formula	symmetry	functional	remark	magnetic moment [μB per atom]	lab value
Sc5Sn4	Pnma	r2SCAN meta-GGA	-	0.00	-
AgZr₃N	Pm3̄m	r2SCAN meta-GGA	-	0.00	-
WRu₂Si	P4/mmm	r2SCAN meta-GGA	-	0.00	-
Ti₆CdN₄	Cmcm	DFT (PBEsol)	-	0.00	-
W₇OsZn₈Ba₁₆O₄₈	Fm3̄m	r2SCAN meta-GGA	the magnetic order is undecided	0.03	-
Mn₂SrF₆	Pnma	r2SCAN+U	-	0.00	-
CdAg₂GeSe₄	I4̄	r2SCAN+rVV10	-	0.00	-
Pt₇ScCa₂As₃	I4̄m2	r2SCAN+rVV10	-	0.00	-
Tc₂MoB	Cmcm	r2SCAN meta-GGA	-	0.00	-
ordered MnCoGe₀.₅Si₀.₅	Pmc2₁	r2SCAN meta-GGA	-	1.33	-
magnesium carbodiimide	I4̄2d	r2SCAN meta-GGA	-	0.00	-
cubic perovskite strontium metasilicate	-	HSE06 hybrid DFT	-	0.00	-
AgMn₈La₁₈Sb₃₆	C2	r2SCAN meta-GGA	the magnetic order is undecided	0.57	-
Mn2FeAl3	P4/mmm	r2SCAN meta-GGA	-	0.50	-
Cr₇Zr₆	R3̄m	DFT (PBEsol)	-	0.00	-
Cu2Sb-type manganese aluminum germanide	-	r2SCAN meta-GGA	-	0.80	net moment = 0.567 μB/atom (extrapolated to 0 K, by magnetisation measurements, on a single crystal)
Cs2Ag2ZrTe4	C222	HSE06 hybrid DFT	-	0.00	-
WBi₃O₇	C2	r2SCAN meta-GGA	-	0.00	-
Mg2Cd3In6	C2/m	MS2	-	0.00	-
Ga₃LaCaOS₆	Cmm2	r2SCAN meta-GGA	-	0.00	-
Sc3AlO6	R-3	HSE06 hybrid DFT	-	0.00	-
Ga₄La₂O₉	Pbam	r2SCAN+rVV10	-	0.00	-
ordered Cd₀.₅Zn₀.₅PbAs₂	I4̄	r2SCAN+rVV10	-	0.00	-
La2ReO5	I4/m	DFT (PBEsol)	-	0.00	-
Sr24Ca7GeO32	R3m	r2SCAN meta-GGA	-	0.00	-
Nb₈SnTi₇La₈Ba₁₂O₆₀	P3m1	r2SCAN meta-GGA	-	0.00	-
LuSF	R3̄m	r2SCAN meta-GGA	-	0.00	-
ScYN₂	R3̄m	HSE06 hybrid DFT	-	0.00	-
NaCl-type thorium monosulphide	-	r2SCAN meta-GGA	-	0.00	-
Sc4V2O9	P-3c1	r2SCAN+U	-	0.00	-
CaMg2Bi2	P3m1	r2SCAN meta-GGA	-	0.00	-
Bi₂La	Cmcm	r2SCAN+rVV10	-	0.00	-